Simulation summary

Hg6SeS2Te3 in P31m by GGA-PBE => volume 32.5 A^3/atom
ZrSi<sub>2</sub>O<sub>6</sub> in C2, uniaxial strain ∥ [100]: -1% by RPBE (remark: doubtful) => conduction-band effective mass 3.73 m0
In4AlSb5 in Imm2 by GGA-PBE => volume 35.1 A^3/atom
α-silicon nitride, under biaxial strain of +1% in the (0001) plane, other dimensions fixed by HSE06@PBE => calculated E<sub>g</sub>^dir 6.043 eV; vs expt.: unstrained Si3N4 (P31c): optical gap = 5.6 eV (powder, diffuse reflectance edge)